First-principles data

* delta3-molybdenum mononitride, tin replacing molybdenum (site 2 of 2), 1 out of 16: r2SCAN+rVV10 electronic density of states near the Fermi level (within about 0.4 eV) 0.416 states/eV per atom
* Bi2SeSI2 (space group Pmc21, no. 26): PBEsol me* 0.29 m₀
* ZrB2, (11-20) film, about 9 Å thick, with Ti for the outermost Zr: LDA mean NN distance 1.974 angstrom, distance between the outermost atomic planes 7.626 angstrom, dNN between a substituted site and the rest of the film 2.403 angstrom
* Al3Ga5N8 (space group I-4m2): PBEsol ΔH_mix relative to GaN (F-43m) and AlN (F-43m) 2.752 meV/atom
* Ta2NbGe6 (space group C222, no. 21): LDA electronic density of states near the Fermi level (within about 0.4 eV) 0.349 states/eV per atom
* TaWMoS6 (space group Cm, no. 8), 2D slab, 1 monolayer: PBE+D3(BJ) calculated bandgap 0.00 eV
* C15 ZrMo2 (space group Fd-3m, no. 227), hafnium replacing zirconium, 1 out of 8: r2SCAN ΔE_sub -0.10 eV
* ZrTa2Nb3N6 (space group Amm2, no. 38), oxygen replacing nitrogen (next to 3 Nb, 2 Ta and 1 Zr), 8.33% O-doped: PBE electronic density of states near the Fermi level (within about 0.4 eV) 0.255 states/eV per atom
* CaPbHfTiO6 (space group I-4): SevenNet-l3i5+D3(BJ) (machine-learned potential) (remark: doubtful: the cell and its end members may not have kept one structure) ΔH_mix relative to CaPbTi2O6 (I-42m) and CaPbHf2O6 (I-42m) 6.686 meV/atom
* InSbSeTe2 (space group R3m), sheet, 2 layers: LDA energy of cleavage 0.26 J m-2
* ZrVS2Se2 (space group Pm): PBE+D3(BJ) electronic density of states near the Fermi level (within about 0.2 eV) 0.482 states/eV per atom, spin polarization ratio near the Fermi energy 73.18 %, highest spin magnetic moment among all atomic sites 1.101 μB
* TaSiAs (space group P4/nmm): PBE electronic density of states near the Fermi level (within about 0.4 eV) 0.250 states/eV per atom
* Sn2Si3C4Ge (space group Cm, no. 8), neutral interstitial krypton, 30-atom simulation cell: r2SCAN max. displacement of host atoms 1.548 angstrom
* La2Ti2SiO9 (space group C2/m, no. 12), scandium replacing lanthanum (7-fold site), 1 out of 4: r2SCAN a 16.59 angstrom, b-axis length 5.751 angstrom, unit-cell edge length c 7.602 angstrom, ΔV_atom/V_atom -1.307 %
* La3ScO6 (space group R3): optB88-vdW formation energy per atom -3.76 eV atom⁻¹
* CaSiGe (space group R3m, no. 160), antimony replacing germanium, 25% Sb-doped: LDA electronic density of states near the Fermi level (within about 0.4 eV) 0.348 states/eV per atom
* 2H epsilon-gallium(II) selenide, 2D slab, 1 monolayer: HSE06@PBE calculated bandgap 2.84 eV [expt.: GaSe (P-6m2): optical gap = 2.4 eV (film, 2 layers, photoluminescence)]
* Sc2O2S (space group P63/mmc), Sn substituting for Sc, 1 in 12: PBEsol a 3.532 angstrom, unit-cell edge length c 12.51 angstrom, average distance from the dopant site to its 4 nearest neighbors 2.239 angstrom, ΔV_atom/V_atom 1.687 %
* low cristobalite (silicon dioxide), (001) facet, 8.8-Å-thick slab: r2SCAN (remark: doubtful: it includes the strain energy of another functional's geometry) surface energy γ 2.18 J m-2 [expt.: SiO2 (amorphous): mean surface energy = 0.26 J/m² (siloxane (Si-O-Si) surface)]
* MoReS2Te2 (space group Imm2), Sb substituting for Re, 1 in 4: PET-OMat-S (machine-learned potential) ΔE_sub 2.43 eV
* Al2Se3 (aluminium selenide) (space group Cc, no. 9), (010) facet, 10.0-Å-thick slab: MACE-MPA-0 (machine-learned potential) surface energy γ 0.43 J m-2
* Be2SeS (space group P-4m2, no. 115): PBE orientationally averaged electronic relative permittivity εr,∞ 5.650, zero-frequency electronic refractive index (directional average) 2.377, birefringence Δn (ne − no) 0.000
* (001)-oriented C54 titanium disilicide surface (space group Fddd, no. 70), 10.7-Å-thick slab: PBE electronic density of states near the Fermi level (within about 0.2 eV) 0.585 states/eV per atom
* BiSbSeTe2 (space group R3m): RPBE+D3 average volume per atom 32.3 Å³ per atom